Calculated properties

According to SCAN0, Ge₄I₃Br₅ (Cm) has a calculated band gap of 3.5 eV.
According to DFT (LDA), CuSn4 (Ccce) (+2% uniaxial strain along [010]) has a density of states within about 0.2 eV of the Fermi level of 0.444 states/eV per atom.
According to DFT (PBEsol), calcium silver indium sulfide (CaAg₂InS₄) (I4̄2m) has a volume of 21 Å³/atom.
According to MACE-MPA-0 (machine-learned potential), In₂CO (R3̄m) has an elastic constant C44 of 17.79 GPa, a Poisson's ratio (Hill average) of 0.394, a longitudinal speed of sound in a polycrystal of 4.652 km/s, a transverse speed of sound in a polycrystal of 1.949 km/s and an elastic Debye temperature of 263.5 K.
According to TM, Cu₂CdSnSTe₃ (Cm) (0.5 GPa) (remark: doubtful: the gap is so narrow that the bands may be crossed or inverted) has a calculated band gap of 0.1 eV.
At the PET-MAD-S 1.6 (machine-learned potential) level, W3VGeSi7 (P4mm) shows an elastic constant C44 of 192.0 GPa, a Poisson's ratio (Hill average) of 0.160, a longitudinal speed of sound in a polycrystal of 6.806 km/s, a transverse speed of sound in a polycrystal of 4.331 km/s and an elastic Debye temperature of 598.0 K.
According to rMS-RPBEl, strontium zirconium titanium oxide (Sr₂ZrTiO₆) (C2/m) (ε_biax = +1.6% in the (001) plane, all other strains zero) has an energy relative to the unstrained cell of 6.718 meV/atom and a mean in-plane stress, positive in tension of 5.341 GPa.
According to optB88-vdW, CdCuOS (P4/nmm) (biaxial ε∥ = -0.75%, (100) plane) has a density of states within about 0.2 eV of the Fermi level of 0.359 states/eV per atom, an energy relative to the unstrained cell of 0.204 meV/atom and a mean in-plane stress, positive in tension of -0.454 GPa.
According to bond-order (force field), ZnTe (F-43m) (+1.2% uniaxial strain along [001]) has an energy relative to the unstrained cell of 0.513 meV/atom and a uniaxial stress, positive in tension of 0.505 GPa.
At the HISS level, NbPd2Pt (P4/mmm) (remark: without LO-TO splitting) shows a highest zone-center phonon frequency of 212 cm-1.
According to DFT (r2SCAN), BaMg₄Ga₂Al intermetallic (P4/mmm) has a formation energy of -0.2 eV/atom.
According to r2SCAN+D3(BJ), magnesium peroxide (Pa3̄) has a calculated band gap of 4.7 eV. As measured, MgO2 (Pa-3) has an optical gap of 4.41 eV (nanostructure, UV-Vis absorption).